rev-vdW-DF2+U+SOC gives monoclinic CaCr2S4 (P2/m, monoclinic) (up-up-down spin configuration) a maximum site-projected spin moment of 3.222 μB, a largest orbital moment magnitude on any atom of 0.023 μB and a relative energy (ferromagnetic start = 0) of -0.436 meV per Cr atom.

DFT-r2SCAN gives hexagonal Zr3InN2 (P63/mmc, hexagonal) (P = 12 GPa) a lattice parameter a of 3.193 Å, a c-axis length of 19.96 Å, a ρ_calc of 7.849 g/cm³, a ⟨dNN⟩ of 2.380 Å, a shortest center-to-vertex distance in the Zr coordination polyhedron of 2.249 Å and a distance from zirconium to the furthest atom in its first coordination sphere of 2.255 Å.

DFT (LDA) gives hexagonal NpPd3 (P63/mmc, hexagonal) an atomic volume of 16 A^3/atom. Measurements on NpPd3 (Pm-3m) find a volume of 17.17 Å³/atom (diffraction).

r2SCAN+rVV10 gives monoclinic Pb2ZnO2Cl2 (C2/m, monoclinic) a lattice parameter a of 11.50 Å, a unit-cell parameter b of 3.790 Å, a c-axis length of 7.483 Å, a ρ_calc of 6.989 g/cm³, a ⟨dNN⟩ of 2.246 Å and a ∠(a, c) of the conventional cell of 121.9 deg.

DFT-r2SCAN predicts that rhombohedral CdHg3S4 (R3m, rhombohedral) has a Hill shear modulus of 15.18 GPa, an aggregate Young's modulus Y (VRH) of 41.97 GPa, an elastic stiffness constant C11 of 85.68 GPa, an elastic stiffness constant C12 of 49.34 GPa, an elastic stiffness constant C13 of 43.38 GPa and an elastic stiffness constant C33 of 89.95 GPa.

DFT-r2SCAN gives tetragonal Pd2Co3Pt2Ni (I-4m2, tetragonal) (+1.5% equibiaxial strain in (100), other strain components zero) (remark: doubtful) an E(ε) − E(0) of 6.694 meV/atom.

DFT-HSE06 gives trigonal Pr2O2S (praseodymium oxysulfide) (P-3m1, trigonal) (+1.5% equibiaxial strain in (11-20)) a maximum site-projected spin moment of 1.892 μB.

DFT-PBEsol gives pyrochlore Y2V2O7 a magnetic moment per atom of 0.2 μB per atom.

DFT-r2SCAN gives CaAs (P63/mmc) (started as wurtzite) a ΔHf of -0.7 eV/atom.

DFT (LDA) predicts that monoclinic Nb2NiAs (P21/m, monoclinic) has a density of electronic states g(E) within roughly 0.2 eV on either side of the Fermi level of 0.649 states/eV per atom.

DFT-HSE06 predicts that orthorhombic HgCdSeTe (Pmm2, orthorhombic) (Pmm2 ordered phase, 67% dissimilar pairs) has a calculated band-gap energy of 0.5 eV.

DFT (LDA) gives HfZrCoSi2 (I-4m2) a mL (most magnetic element) of 0.024 μB, a Poisson's ratio (Voigt–Reuss–Hill average) of 0.401, a longitudinal wave velocity of the polycrystalline aggregate of 5.009 km s⁻¹, a polycrystalline shear wave velocity of 2.040 km s⁻¹ and an elastic Debye temperature θD of 274.1 K.

MACE-MPA-0 (machine-learned potential) predicts that tetragonal AgAlZrTe4 (I-4, tetragonal) has a ΔHf of -0.4 eV/atom.

DFT-PBEsol gives cubic KNbO3 (potassium niobate) (Pm-3m, cubic) (uniaxial [001] strain of +1%, laterally clamped) a median optical excitation energy of 4.996 eV, an E(ε) − E(0) of 1.457 meV/atom and a uniaxial stress (tension positive) of 3.942 GPa.

rVV10+SOC gives tetragonal O (oxygen) (P41212, tetragonal) (P = 4 GPa) a magnetic moment per atom of 1.0 μB per atom.

PET-MAD-S 1.6 (machine-learned potential) predicts that rhombohedral In5GaAlN7 (R3m, rhombohedral) has a compression modulus of 202 GPa.

G0W0+BSE predicts that orthorhombic BiF3 (bismuth trifluoride) (Cmcm, orthorhombic) has a reflectance at 589 nm of 10.02 % and an optical constant n at 589 nm of 1.926. As measured, BiF3 (phase not stated) has a refractive index of 1.74 (at 589 nm).

DFT-HSE06 predicts that monoclinic Li5PO5 (C2/m, monoclinic) has a calculated band-gap energy of 5.7 eV.

DFT-HSE06 predicts that cubic Sn4GaS8 (F-43m, cubic) has a ΔHf of -0.3 eV/atom.

PET-MAD-S 1.6 (machine-learned potential) predicts that triclinic Ir8Te5S7 (P1, triclinic) (+2.4% equibiaxial strain in (001)) has an E(ε) − E(0) of 19.60 meV/atom and a half-trace of the in-plane stress tensor (compression negative) of 6.544 GPa.

LDA+U gives KLuTe4 (P4/nbm) (remark: without LO-TO splitting) a maximum zone-center phonon frequency (no LO-TO splitting) of 168 1/cm.

DFT-HSE06 predicts that monoclinic Cu2ZnSi2 (C2/m, monoclinic) (with the lattice vectors of Ag2ZnSi2) has a density of electronic states g(E) within roughly 0.2 eV on either side of the Fermi level of 0.315 states/eV per atom.

DFT (LDA) predicts that triclinic TaNb2MoC4 (P1, triclinic) (Cm-ordered) (remark: doubtful: the cells may differ in a second way, such as a distortion that only some of them made, so their differences needn't come from the stated change) has a density of electronic states g(E) within roughly 0.4 eV on either side of the Fermi level of 0.323 states/eV per atom.

MVS gives SrScS2 (R-3m) a density of electronic states g(E) within roughly 0.4 eV on either side of the Fermi level of 0.423 states/eV per atom.